InGaN2 (I-42d) by r2SCANh -> calculated least direct gap 1.43 eV, calculated band gap with spin-orbit coupling 1.43 eV, density 6.68 g/cm³, energy above competing phases 35 meV/atom; vs lab value: In0.5Ga0.5N (alloy, wurtzite, P63mc): band gap = 1.75 eV (film, 295 K, optical absorption)
Cu3NbTe2S2 (Cmm2, #35) by hybrid DFT (HSE06) -> calculated least direct gap 2.12 eV
Pb2ZrTiO6 (P4mm) by hybrid DFT (HSE06) -> calculated least direct gap 3.91 eV, calculated band gap with spin-orbit coupling 3.20 eV
ordered Sn0.5Si0.5Te (Pm, #6) by hybrid DFT (HSE06) -> calculated least direct gap 0.40 eV
CuZn2AlS4 (I-42m, #121) by hybrid DFT (HSE06) -> calculated least direct gap 3.02 eV, density 3.76 g/cm³, energy above competing phases 1 meV/atom
Mn2AlCr3S8 (R-3m, #166) by hybrid DFT (HSE06) -> calculated least direct gap 2.48 eV
stibnite antimony trisulfide (Pnma, #62) by hybrid DFT (HSE06) -> calculated least direct gap 1.95 eV; vs lab value: smallest direct gap = 1.72 eV (single crystal, direct, optical absorption)
MgCdSeS (Pna21) by hybrid DFT (HSE06) -> calculated least direct gap 2.89 eV
Sr7TiN6 (Pbcn, #60) by hybrid DFT (HSE06) -> calculated least direct gap 2.41 eV
AuIn3O6 (C2/m, #12) by hybrid DFT (HSE06) -> calculated least direct gap 1.61 eV
zinc azide (C2, #5) by hybrid DFT (HSE06) -> calculated least direct gap 5.00 eV
SrZr(BO3)2 (R-3, #148) by hybrid DFT (HSE06) -> calculated least direct gap 6.49 eV, calculated band gap with spin-orbit coupling 6.49 eV
LaMoO4 (P21/c, #14) by r2SCANh -> calculated least direct gap 1.38 eV, calculated band gap with spin-orbit coupling 1.34 eV, density 6.21 g/cm³, energy above competing phases 72 meV/atom
CuHg2AlTe4 (I-42m, #121) by hybrid DFT (HSE06) -> calculated least direct gap 0.98 eV
CuHgInTe3 (C2221) by hybrid DFT (HSE06) -> calculated least direct gap 0.65 eV, density 6.56 g/cm³, energy above competing phases 2 meV/atom
K4CdP2 (R-3m, #166) by DFT (r2SCAN) -> calculated least direct gap 1.26 eV
LaYO2(O2) (Cm) by hybrid DFT (HSE06) -> calculated least direct gap 5.62 eV
FeSb3(PO4)6 (R3, #146) by r2SCAN+U -> calculated least direct gap 3.55 eV
Sr2PrSbO6 (P21/c, #14) by hybrid DFT (HSE06) (remark: 4f levels left out) -> calculated least direct gap 5.65 eV
Ag2HgSiSe2S2 (C2, #5) by hybrid DFT (HSE06) -> calculated least direct gap 1.78 eV
Cu3AsSe4 (Pmn21, #31) by hybrid DFT (HSE06) -> calculated least direct gap 0.16 eV, calculated band gap with spin-orbit coupling 0.09 eV; vs lab value: Cu3AsSe4 (I-42m): band gap = 0.88 eV (298 K)
TiSn2O4 (P42/mbc, #135) by hybrid DFT (HSE06) -> calculated least direct gap 1.95 eV; vs lab value: optical gap = 1.5 eV (roughly, the onset of the photovoltage, at an unstated temperature, by surface photovoltage spectroscopy, on a powder)
Cu2MgSiTe3S (Cm) by hybrid DFT (HSE06) -> calculated least direct gap 1.73 eV
MgSc2O4 (Cmce, #64) by hybrid DFT (HSE06) -> calculated least direct gap 5.25 eV, density 3.67 g/cm³, energy above competing phases 244 meV/atom